Calculated properties

DFT-HSE06 predicts that K2Si2O5 in #87 has a computed smallest valence-to-conduction band separation at the same k-point of 5.73 eV.

DFT-HSE06 gives TlSc3(BO3)4 in #155 a computed smallest valence-to-conduction band separation at the same k-point of 2.89 eV.

DFT-r2SCAN gives IrGe2 (1 1 2) in #142 a WF of 4.72 eV.

DFT-r2SCAN gives Mn2WSi (2 1 1) in #225 (NM calculation) a WF of 4.29 eV.

DFT-HSE06 predicts that HfAl4C4 in #164 has an average volume per atom of 11.7 Å³/atom.

DFT-r2SCAN gives Mn2CoAlC in #123 a formation energy per atom of -0.12 eV/atom.

revTPSS gives TaN in #189 a net magnetization of 0.00 μB/atom.

r2SCAN+rVV10 gives Sr4As2O in #139 a computed band-gap energy of 1.51 eV.

r2SCAN+U predicts that Ba2NiHfO6 in #164 has a G of 39 GPa and an elastic modulus (E) of 100 GPa.

DFT-r2SCAN predicts that Zr2Ge3 in Pmmn has a crystal density of 7.14 g/cm³, an E_hull (compound itself excluded from the hull) of 57 meV per atom, a cohesive energy of the solid of 5.27 eV/atom and a total DOS at the Fermi energy of 0.34 per eV per atom.

DFT-r2SCAN predicts that a neutral vacant Ba site in Ba13Au14Bi14 in #166 (Ba-rich) has a formation enthalpy of 3.09 eV.

DFT-r2SCAN predicts that GaNb5O12 in Cmmm has an incompressibility of 243 GPa.

DFT-r2SCAN predicts that Th2O2S (10-14) in #164 has a WF of 1.97 eV.

r2SCAN+U gives Ba2NiNbO6 in R-3m (remark: the crystal is unstable) a reaction energy for O2 evolution of -0.04 eV per molecule.

DFT-r2SCAN predicts that Nb5Si3 in I4/mcm has an average formation energy E_f for a vacancy set of 2.08 eV.

DFT-r2SCAN predicts that La2ZrV2N6 in #139 has a net magnetization of 0.00 μB/atom.

DFT-r2SCAN predicts that BaPd5 in #62 has a formation energy per atom of -0.28 eV/atom.

DFT-r2SCAN predicts that Sc2ZrMoN4 in #59 has a computed band-gap energy of 0.11 eV.

DFT-r2SCAN gives ZrSi2 in #63 a computed band-gap energy of 0.00 eV. Experimentally, it has a band gap of 0 eV (metallic, no gap).

r2SCAN+rVV10 predicts that the (001) surface of Sr3BeO4 in Pnma has a surface energy γ of 0.65 J/m².

DFT-r2SCAN predicts that Ca12Hf5GeO24 (1 3 1) in #10 has a surface energy γ of 1.11 J/m².

r2SCAN+DMFT on the frontier bands at 600 K with U = 2.3 eV and J = 0.28 eV, paramagnetic predicts that SrRu2O6 in P-31m (u: 2.3, j: 0.28, bands: r2scan, kelvin: 600) has a single-axis long-lived local moment of the paramagnetic phase with the frontier bands treated in DMFT of 2.8 μB.

r2SCAN+rVV10 gives Y2C2Te (0 1 2) in #62 a WF of 3.15 eV.

r2SCAN+rVV10 gives zinc-blende CdTe in #216 an average volume per atom of 34.8 Å³/atom. In the lab, CdTe (F-43m) shows a volume of 34.01 Å³/atom (diffraction).

DFT-r2SCAN predicts that SrCaBiTaO6 in #146 has a formation energy per atom of -2.81 eV/atom.

r2SCAN+rVV10 gives TaSe3 (1 0 -1) in #11 a surface energy γ of 0.20 J/m².

DFT-r2SCAN gives CoGeO4 (3 1 0) in #65 a surface energy γ of 1.03 J/m².

DFT-r2SCAN predicts that the (001) surface of Zr2GeSiSe2 in P-4m2 (remark: on (001), nearest to Se and Zr) has a H2 dissociation barrier starting from the gas-phase molecule at the r2SCAN level of 1.98 eV, a H2 dissociation TS energy (r2SCAN) of 1.98 eV and a r²SCAN co-adsorption energy of adjacent H2 fragments of 1.72 eV.

r2SCAN+rVV10 gives CsCa4Hg2TlC16 in #164 a formation energy per atom of -0.16 eV/atom.

DFT-r2SCAN predicts that Fe3Al4 (1 0 -1) in #12 has a surface energy γ of 1.95 J/m².

DFT-r2SCAN predicts that Y19Ir4In17 in #83 has an average volume per atom of 25.3 Å³/atom.

DFT-HSE06 predicts that Tl2SnTe5 in #140 has a computed smallest valence-to-conduction band separation at the same k-point of 0.31 eV.